Calculated properties

[LDA] W2S3Se, sheet, +1.5% uniaxial strain along a shortest lattice vector, other dimensions held: theoretical band gap = 1.75 eV
[PBEsol] H3NaOW (P-1) (remark: doubtful: it includes the strain energy of another functional's geometry): formation energy = -0.43 eV per atom
[PBE] T2-MgAl2C2 (P-3m1): volume = 11.6 Å³ per atom [expt.: volume = 11.49 Å³/atom (298 K, diffraction)]
[LDA] Si3Sn (P3m1), on the lattice of GeSi3: density of states within about 0.2 eV of the Fermi level = 0.091 states/eV per atom, shear modulus (Hill average) = 44.50 GPa, Young's modulus (Hill average) = 119.3 GPa, elastic constant C11 = 185.3 GPa, elastic constant C12 = 107.6 GPa, elastic constant C13 = 72.36 GPa